Calculated properties

At the WC level, Ga4InAgS4Se4 (space group P-42m) shows a theoretical smallest direct gap of 0.640 eV.
According to r2SCAN+D3(BJ), Rb2P3N3 (space group Fmmm) has an energy of formation of 0.0 eV per atom.
According to r²SCAN, stannite-type CdCu2GeTe4 (P = 2 GPa) has a volume of 28 Å³ per atom.
According to DD-RSH-CAM, PtSrO3 (space group P6322) has a theoretical band gap of 5.4 eV.
At the r2SCAN+D3(BJ) level, Pt2ZrS2Se4 (space group Cm) shows an energy of formation of -0.8 eV per atom.
At the r²SCAN level, LuBaO6I (space group P312) (biaxial ε∥ = +3%, (0001) plane) shows an energy relative to the unstrained cell of 19.72 meV/atom and a mean in-plane stress, positive in tension of 6.285 GPa.
According to HSE, AgPd2Lu (space group P4/mmm) has a bulk modulus of 120 GPa.
At the GGA-PBEsol level, CuNiIr (space group I4mm) (P = 2.5 GPa) shows a volume of 12 Å³ per atom.
According to MACE-MPA-0 (machine-learned potential), Ag2GeTeO6 (space group R3) (in the unit cell of Ag2SiTeO6) has a lowest optical phonon at the zone centre (negative if imaginary) of 79.06 cm⁻¹.
According to r²SCAN, 2H-InAs (uniaxial strain ε = -1.6% along [0001]) has a lowest optical phonon at the zone centre (negative if imaginary) of 40.39 cm⁻¹.
At the r²SCAN level, Mg2NiO3 (space group Immm) (remark: doubtful) shows a mean electron mass of 2.31 electron masses.
According to vdW-DF, MgAg2SnS4 (space group I-42m) has a mean electron mass of 0.18 electron masses.
At the LDA level, Zr3S3Se2Te (space group P3m1) shows a lowest optical phonon at the zone centre (negative if imaginary) of 24.65 cm⁻¹.
At the MACE-MPA-0+D3(BJ) (machine-learned potential) level, SnCdLi2S4 (space group I-42m) (biaxial ε∥ = +1.5%, (001) plane) shows a volume of 22 Å³ per atom. When unstrained SnCdLi2S4 (Pmn21) is measured, the volume is 22.48 Å³/atom (296 K, diffraction).
According to PET-MAD-S 1.6+D3(BJ) (machine-learned potential), HgSrCs2Cl6 (space group Fm-3m) has a shear modulus (Hill average) of 9.82 GPa, a Young's modulus (Hill average) of 26.34 GPa, an elastic constant C11 of 42.53 GPa, an elastic constant C12 of 20.09 GPa, an elastic constant C44 of 8.99 GPa and a Poisson's ratio (Hill average) of 0.341.
At the GGA-PBEsol level, TaSr2O4 (space group I4/mmm) (P = 2 GPa) shows a lowest optical phonon at the zone centre (negative if imaginary) of 94.81 cm⁻¹.
At the GGA-PBEsol level, ZnGeO3 (space group P-1) shows a lowest optical phonon at the zone centre (negative if imaginary) of 72.63 cm⁻¹, a mean electronic relative permittivity of 3.386 and a long-wavelength refractive index (mean over directions) of 1.840.
According to HSE, InSc2YN4 (space group P-42m) has a theoretical band gap of 2.8 eV.
According to r²SCAN, La2ZrN3 (space group P-3m1) has a resistivity from phonons at 300 K (in the basal plane) of 24.25 μΩ cm, a resistivity from phonons at 300 K (along c) of 27.01 μΩ cm, an electron-phonon coupling constant λ of 0.496 and an electrons' mean free path at 300 K of 6.917 nm.
At the GGA-PBEsol level, Ir2Hf2Y (space group Fmmm) shows a density of states within about 0.4 eV of the Fermi level of 0.783 states/eV per atom and a highest zone-centre vibration of the computed cell of 203.6 cm⁻¹.
According to PET-OMAD-S (machine-learned potential), ordered Ba0.5Ca0.5MoO4 (space group I-4) has a volume of 15 Å³ per atom.
At the AM05 level, SnCa2O4 (space group Pbam) (biaxial ε∥ = +3%, (001) plane) (remark: without LO-TO splitting) shows a top optical phonon of 562 cm⁻¹.
According to HSE, GaAl2N2P (space group Cm) has a density of states within about 0.4 eV of the Fermi level of 0.041 states/eV per atom.
According to r2SCAN50, BaP3 (space group C2/m) (+1% biaxial strain in the (100) plane) has a theoretical band gap of 3.3 eV.
According to r²SCAN, Sc3As2S (space group Immm) (P = 20 GPa) has a lattice constant a of 3.619 Å, a lattice constant b of 5.125 Å, a lattice constant c of 10.86 Å, a density of 5.222 g/cm³, a mean distance to the nearest neighbour of 2.549 Å and a shortest distance from Sc to its first shell of neighbours of 2.535 Å.
According to rev-vdW-DF2, AuScF4 (space group P4/mmm) has a mean electron mass of 0.61 electron masses.
At the SevenNet-0 (machine-learned potential) level, Sn3PO4F3 (space group R3) shows a volume of 19 Å³ per atom. As measured, it has a volume of 17.34 Å³/atom (diffraction).
At the r²SCAN level, BeS (space group F-43m) (in the unit cell of BeSe) shows a theoretical smallest direct gap of 5.106 eV.
According to GW (G0W0@r2SCAN), In2Al3P5 (space group R3m) (on the lattice of In2Al3As5) has a theoretical band gap of 2.0 eV.
According to r²SCAN, NbIrPb (space group F-43m) has a mean electron mass of 0.26 electron masses.
According to LDA, ScGe2 (space group Cmcm) has a density of states within about 0.2 eV of the Fermi level of 0.420 states/eV per atom.
At the PET-OMat-S+D3(BJ) (machine-learned potential) level, Te4AsP3I4 (space group P3m1) shows an elastic constant C44 of 10.00 GPa, a highest zone-centre vibration of the computed cell of 303.1 cm⁻¹, an energy of mixing from TeAsI and TePI in the P3m1 structure of 0.28 meV/atom and a Poisson's ratio (Hill average) of 0.274.